ZrSSe in P3m1, two-dimensional crystal, 1 layer thick; HSE06@PBE; ionisation energy 6.21 eV
V₂FeCoPd₆Ni₆ in I4̄2m; rSCAN (remark: doubtful: it includes the strain energy of another functional's geometry); heat of formation -0.09 eV/atom
CdPb3O4 in P4mm, sheet, 2 layers; LDA (remark: doubtful); ionisation energy 4.30 eV
NiCuAl₂ in P4/mmm, (110) slab, 8.3 Å thick film; LDA; near-Fermi-level density of states (DOS, window half-width ≈ 0.2 eV) 0.353 states/eV per atom
α-quartz SiO2 in P3221, (0001) surface, 7.3 Å film; HSE06@PBE; calculated E_g^dir 5.683 eV; vs measured: bulk SiO2 (P42/mnm): optical gap = 8.75 eV (single crystal, 290 K, optical absorption threshold)
ZnTe in P6₃mc, (101̄0) slab, 7.4 Å thick film; HSE06@PBE; electron affinity 3.35 eV; vs measured: ZnTe (cubic, F-43m): electron affinity = 3.53 eV (298 K)
ordered Hf₀.₅Ti₀.₅Si₂ in F222, (110) slab, 8.5 Å thick film; PET-OMat-S (machine-learned potential); specific surface energy 1.94 J m-2
KLiTe in P4/nmm, under -1% of biaxial strain in the (001) plane; PBE0@PBE; calculated maximum gap around the Fermi energy 3.837 eV; calculated occupied-unoccupied gap 3.837 eV